Computed values

- Ti8Cu3Te [C2/m]: optB86b-vdW cell volume per atom 16.0 Å^3/atom
- ZrNbMoN5 [C2/m, monoclinic], non-spin-polarized: r²SCAN formation enthalpy -0.84 eV atom⁻¹
- BaSr2Fe4Ru2Ge6 [I4/mmm, tetragonal]: r²SCAN shear elastic modulus 45 GPa, Young's modulus (Y) 108 GPa
- Mn2CrSbS6 [Cc, monoclinic]: r²SCAN+rVV10 D_calc 3.89 g/cc, energy above the convex hull of competing phases 48 meV per atom, cohesive energy per atom 3.96 eV atom⁻¹, Fermi-level density of states 0.15 per eV per atom
- Sc2MnB2 [P4/mbm, tetragonal]: r²SCAN total magnetic moment per atom 0.00 μB/atom
- Co11Pt4Ge [I4/mmm, tetragonal]: r²SCAN largest atom-resolved magnetic moment 2.07 μB, volume magnetization μ0M 1.29 T, magnitude of the spin polarisation of the Fermi-level density of states 74 %, ferromagnetic stabilization energy relative to the lowest competing magnetic order 91 meV per magnetic atom
- MgMn3Ni4 [P4/mmm, tetragonal]: r²SCAN (remark: the magnetic order is undecided) total magnetic moment per atom 0.00 μB/atom
- Mn3CoGe2 [P-6m2, hexagonal]: r²SCAN formation enthalpy -0.12 eV atom⁻¹
- GeMoO5 [P4/nmm]: r²SCAN+rVV10 calculated lowest direct bandgap 2.44 eV
- HgSnAs2 [I-42d, tetragonal]: r²SCAN formation enthalpy -0.05 eV atom⁻¹
- Si2CO6 [R-3, rhombohedral]: r²SCAN+rVV10 formation enthalpy -2.47 eV atom⁻¹
- YMnBO5 [P2_1/c, monoclinic]: r²SCAN+U formation enthalpy -2.83 eV atom⁻¹
- Ag2CuSbO4 [C2/m]: r²SCAN+rVV10 (remark: the magnetic order is undecided) total magnetic moment per atom 0.00 μB/atom
- Co4RhPt3 [P4/mmm], double counting: fixed, bands: r2scan, kelvin: 600: r²SCAN+DMFT at 600 K with a fixed double counting, paramagnetic paramagnetic DMFT band gap 0.0 eV
- Ga3MoO6 [R-3]: the RPA on the spins' coupling (on r²SCAN+U's orbitals) E_AFM − EFM (RPA) -609 meV per magnetic atom
- molybdenum oxytrichloride [P-42_1m, tetragonal]: r²SCAN+U+rVV10 formation enthalpy -1.27 eV atom⁻¹ [measured: MoOCl3 (phase not stated): formation enthalpy -623.08 kJ/mol, or -1.2916 eV/atom]
- 1T-palladium ditelluride: PBEsol incompressibility 70 GPa [measured: bulk modulus 62.9 GPa (trigonal layered CdI2-type, powder, 300 K, high-pressure XRD)]
- Cr3Ni3Pd [P4/mmm]: r²SCAN largest atom-resolved magnetic moment 2.95 μB, volume magnetization μ0M 0.07 T, magnitude of the spin polarisation of the Fermi-level density of states 12 %, ferromagnetic stabilization energy relative to the lowest competing magnetic order -228 meV per magnetic atom
- Sc2SnO5 [C2/c, monoclinic]: r²SCAN+rVV10 cell volume per atom 12.1 Å^3/atom
- Ti4Cr2InSn [P-4m2, tetragonal]: r²SCAN cell volume per atom 17.4 Å^3/atom
- VSCl [F-43m, cubic]: r²SCAN+rVV10 (remark: the magnetic order is undecided) largest atom-resolved magnetic moment 1.47 μB, volume magnetization μ0M 0.00 T
- FeIn2Si [P4/nmm, tetragonal]: r²SCAN calculated energy band gap 0.00 eV
- MnTi2N2 [P4/nmm, tetragonal]: r²SCAN total magnetic moment per atom 0.00 μB/atom
- TiMo3Mn6Ge2 [P3m1, trigonal], double counting: fixed, bands: r2scan, kelvin: 600: r²SCAN+DMFT at 600 K with a fixed double counting magnetic-ion contribution to the states at the poorer edge of the DMFT gap (0 if there is no gap or a wide band sets it) 0.00 %